Calculated properties

DFT-r2SCAN predicts that Na3CuC4 (space group R3m) has an electronic permittivity by r2SCAN of 2.82.
r2SCAN+U predicts that ReNiO4 (space group P21/c, no. 14) (remark: the magnetic order is undecided) has a largest atomic moment of 1.65 μB, a magnetisation of 0.25 T, a size of the spin polarisation at Fermi level of 64 % and a lead of parallel spins over the best other order of 7 meV per magnetic atom.
r2SCAN+rVV10 gives Ni3Si2Te4 (space group R-3m, no. 166) a formation energy of -0.27 eV/atom.
r2SCAN+rVV10, for its lowest face gives MgBaSe2 (space group R-3m, no. 166) a surface energy of 0.39 J/m² and an ionisation energy of the face of 4.54 eV.
r2SCAN+U predicts that CsMnVF6 (space group Imma) has a volume of 16.6 Å³/atom.
DFT-r2SCAN gives MnTa4B5 (space group Cmcm, no. 63) a volume of 10.8 Å³/atom.
r2SCAN+rVV10 predicts that KMoO6As (space group C2/c, no. 15) has a formation energy of -1.87 eV/atom.
r2SCAN with spin-orbit coupling gives HfLu2O4S (space group Cmc21, no. 36) a spin splitting at the valence edge in r2SCAN of 2 meV, a Rashba coefficient of the valence edge in r2SCAN of 0.09 eV Å, a share of the valence edge's spins on one axis in r2SCAN of 94 %, an overall share of the valence edge's spins on one axis in r2SCAN of 93 % and a spin splitting at the conduction edge in r2SCAN of 0.000 meV.
DFT-r2SCAN predicts that NbLiNa2F6 (space group P21/c, no. 14) has a calculated least direct gap of 0.93 eV.
DFT-r2SCAN predicts that Hg4NaF5 (space group Pmn21, no. 31) has a formation energy of -1.63 eV/atom.
r2SCAN+rVV10 gives Cu3KTe2 (space group C2/m, no. 12) a volume of 22.8 Å³/atom. In the lab, it shows a volume of 23.66 Å³/atom (diffraction).
HSE06 with spin-orbit coupling predicts that CsZn4AsP2 (space group P4/mmm) has an excess of the least direct gap over the band gap by HSE06 with spin-orbit coupling of 0.00 eV and a narrowing of HSE06's band gap by spin-orbit coupling of 0.06 eV.
DFT-r2SCAN gives InLi4 (space group R-3m, no. 166) a bulk modulus of 22 GPa, a shear modulus of 14 GPa and a Young's modulus of 36 GPa.
DFT-PBE predicts that L12 Pd3Fe has a density of 10.58 g/cm³, an energy above competing phases of -36 meV/atom, a cohesive energy of 4.11 eV/atom and a states at Fermi level of 0.66 per eV per atom.
r2SCAN+U gives V2PbBaO6 (space group I4mm, no. 107) a bulk modulus of 63 GPa.
DFT-r2SCAN gives Cs2GeIF5 (space group P-6, no. 174) a density of 3.72 g/cm³, an energy above competing phases of 72 meV/atom and a cohesive energy of 3.81 eV/atom.
DFT-r2SCAN gives Co4LaB4 (space group P42/n, no. 86) (treated as non-magnetic) a volume of 10.5 Å³/atom.
DFT-r2SCAN gives Zr2LaKS6 (space group C2/m, no. 12) a calculated band gap of 2.23 eV.
DFT-r2SCAN gives gallium tantalate (space group Pc, no. 7) a formation energy of -2.65 eV/atom.
DFT-HSE06 gives BiNaO2 (space group P42mc, no. 105) a calculated least direct gap of 2.57 eV.
DFT-r2SCAN gives Fe6Rh2N (space group P4mm) a volume of 12.1 Å³/atom.
r2SCAN+U gives Rb4VO3Br2 (space group Cmcm) (remark: the magnetic order is undecided) a largest atomic moment of 0.73 μB, a magnetisation of 0.04 T and a lead of parallel spins over the best other order of 0.0 meV per magnetic atom.
DFT-PBE predicts that Ga2Eu (space group Fd-3m, no. 227) has a largest atomic moment of 6.79 μB, a magnetisation of 0.00 T, a size of the spin polarisation at Fermi level of 0.0 % and a lead of parallel spins over the best other order of -3 meV per magnetic atom.
DFT-HSE06 gives MgCsSbF6 (space group F-43m, no. 216) a volume of 17.4 Å³/atom.
DFT-r2SCAN predicts that FeMnTi (space group Cmcm, no. 63) (treated as non-magnetic) has a calculated band gap of 0.00 eV.
r2SCAN+rVV10 gives Ga3VO12H12 (space group P1, no. 1) (remark: the magnetic order is undecided) a largest atomic moment of 1.54 μB, a magnetisation of 0.12 T and a lead of parallel spins over the best other order of 0.0 meV per magnetic atom.
RPBE predicts that AlNi2Si (space group P63/mmc, no. 194) (compare: mixture) has a volume in RPBE of 12.63 Å³ per atom and a formation energy in RPBE of -0.553 eV per atom.
DFT-r2SCAN predicts that ThCoN (space group Cmcm, no. 63) has a formation energy of -0.94 eV/atom.
r2SCAN+rVV10 predicts that ordered Cs0.5Li0.5CrAs (space group P4/nmm, no. 129) has a density of 4.79 g/cm³, an energy above competing phases of 72 meV/atom, a cohesive energy of 3.08 eV/atom and a states at Fermi level of 0.61 per eV per atom.
DFT-r2SCAN predicts that CoNaGeO4 (space group P-6, no. 174) has a formation energy of -1.67 eV/atom.
RPBE gives Pb2Fe(CN)6 (space group P-3) (compare: mixture) a volume in RPBE of 18.50 Å³ per atom and a formation energy in RPBE of 0.212 eV per atom.
r2SCAN+U gives FeMnNaF7 (space group Imma, no. 74) a largest atomic moment of 4.08 μB, a magnetisation of 0.08 T and a lead of parallel spins over the best other order of -53 meV per magnetic atom.